Calculated properties

Crystal & Space group & System & Method & Remark & Result & measured \\
\hline
Mg$_6$Ni$_3$Zn & P6$_3$/mmc & spin polarisation off & r²SCAN & - & mean atomic volume 16.6 Å^3/atom & - \\
YRuB$_2$ & Pnma & - & r²SCAN & - & mean atomic volume 12.4 Å^3/atom & - \\
LiCu$_3$Ru$_2$O$_6$ & C2/m & - & r²SCAN & - & mean atomic volume 11.1 Å^3/atom & - \\
hemimorphite (Zn$_4$Si$_2$O$_7$(OH)$_2$·H$_2$O) & - & - & HSE06 & - & calculated E$_{gap}$ 5.26 eV & - \\
NiVCl6 & R-3 & - & r²SCAN+U & - & crystallographic density D$_x$ 3.21 g/cm³; energy above the convex hull of competing phases 105 meV/atom & - \\
CuMnSbSe$_4$ & P222 & - & r²SCAN & - & magnetic moment 0.00 μB per atom & - \\
VTc2Ga & Fm-3m & - & r²SCAN & - & magnetic moment 0.00 μB per atom & - \\
Li$_3$Sr$_2$CaAs$_3$ & P-6m2 & - & r²SCAN & - & bulk modulus K 44 GPa & - \\
Ba3Fe4CrO12 & C2 & transition: Curie & r²SCAN & - & ΔE (magnetically ordered → spin-disordered) 225 meV per spin; proportion of spin magnitude preserved under magnetic disorder 102 %; pressure change on spin disordering 1.3 GPa & - \\
Li$_2$SiF$_6$ & P4$_2$/mnm & - & PBE & - & mean atomic volume 10.1 Å^3/atom & - \\
LiCo6Ge4P2 & P6/mmm & - & PBE & - & crystallographic density D$_x$ 7.27 g/cm³; energy above the convex hull of competing phases 46 meV/atom; cohesive energy 4.49 eV/atom; density of states at the Fermi energy 0.31 per eV per atom & - \\
ZrFe$_2$Ir$_5$ & I4/mmm & - & r²SCAN & - & heat of formation -0.45 eV/atom & - \\
Cs5I4Br & Imm2 & - & r²SCAN+rVV10 & - & magnetic moment 0.00 μB per atom & - \\
monoclinic LiFeBO3 & C2/c & - & r²SCAN+U & the magnetic order is undecided & magnetic moment 0.67 μB per atom & - \\
Ba$_2$AgMoO$_6$ & P4/mnc & - & r²SCAN+U & - & heat of formation -2.22 eV/atom & - \\
CuRhSe$_4$ & P2$_1$/c & - & r²SCAN & - & crystallographic density D$_x$ 7.09 g/cm³; cohesive energy 3.58 eV/atom; density of states at the Fermi energy 0.31 per eV per atom & - \\
Ca$_5$Sn$_3$ & I4/mcm & - & r²SCAN & - & magnetic moment 0.07 μB per atom & - \\
NbMo$_2$Al & P4$_2$/mmc & (001) facet & r²SCAN & - & E$_{surf}$ 2.70 J/m^2 & - \\
HoAu3 & I4/mmm & - & PBE & - & crystallographic density D$_x$ 15.64 g/cm³; energy above the convex hull of competing phases 44 meV/atom; density of states at the Fermi energy 0.43 per eV per atom & - \\
AcICl$_3$ & P2$_1$ & - & r²SCAN+rVV10 & - & mean atomic volume 32.1 Å^3/atom & - \\
Rb$_2$MgCrF$_6$ & P4/mmm & - & HSE06 & - & calculated E$_{gap}$ 2.99 eV & - \\
SrZnPF & P4/nmm & - & r²SCAN & - & mean atomic volume 18.1 Å^3/atom & volume = 18.31 Å³/atom (diffraction) \\
BaLa$_2$PdO$_5$ & P4/mbm & - & PBE & - & mean atomic volume 15.9 Å^3/atom & - \\
Tl$_2$CrTiCl$_6$ & C2 & - & r²SCAN & - & maximum on-site magnetic moment 3.35 μ_B; magnetisation μ$_{0M}$ 0.00 T & - \\